Calculated properties

According to GFN1-xTB (tight binding), corundum-type Ga2O3 (-2.4% biaxial strain in the (10-10) plane) has a volume of 10.2 Å³/atom. When unstrained Ga2O3 (C2/m) is measured, the volume is 10.44 Å³/atom (273 K, diffraction).
According to LDA, MnOBr (space group Pmmn) has a volume of 16.8 Å³/atom.
At the MS-B86bl level, PdAl2 (space group Fm-3m) (at 4 GPa) shows a volume of 16.7 Å³/atom.
According to SevenNet-0 (machine-learned potential), In8As7Sb (space group R3) (-3% uniaxial strain along [11-20]) has a volume of 27.5 Å³/atom.
According to PBEsol+D3(BJ), LaF3 (space group P63/mmc) has a volume of 13.3 Å³/atom. In the lab, it shows a volume of 13.70 Å³/atom (diffraction).
According to r²SCAN, CaLaPt2Si4 (space group Amm2) has a volume of 19.2 Å³/atom.
According to PBEsol, LiYbPb (space group P-6m2) has a volume of 24.1 Å³/atom. In experiments on LiYbPb (P-6m2), the volume is 25.42 Å³/atom (293 K, diffraction).
At the r²SCAN level, LuBiH2O2S2 (space group Pm) shows a volume of 16.0 Å³/atom.
At the MACE-MPA-0 (machine-learned potential) level, BaBiCuS3 (space group Cmcm) shows a volume of 25.1 Å³/atom.
At the MACE-MPA-0+D3(BJ) (machine-learned potential) level, ordered Sc0.2Al0.4Ga0.4N (space group I-4m2) (-1% biaxial strain in the (001) plane) shows a volume of 11.5 Å³/atom.
According to LDA, ordered NaBr0.5I0.5 (space group P4/mmm) has a volume of 27.8 Å³/atom.
According to r²SCAN, fcc Pt has a volume of 15.3 Å³/atom. Measurements on it find a volume of 15.09 Å³/atom (diffraction).
At the r²SCAN level, AgPt7 (space group R-3m) (at 7.5 GPa) shows a volume of 15.1 Å³/atom.
According to r2SCAN+rVV10, K3ScH2F4 (space group C2/m) has a volume of 17.3 Å³/atom.
According to EAM (force field), Ta6Mo (space group I4/mmm) (-4.5% biaxial strain in the (110) plane) has a volume of 16.8 Å³/atom.
According to BLYP, LaCrH6 (space group R-3m) (remark: doubtful: it relaxed to a cell whose proportions differ from the given one's by over 8%) has a volume of 10.2 Å³/atom.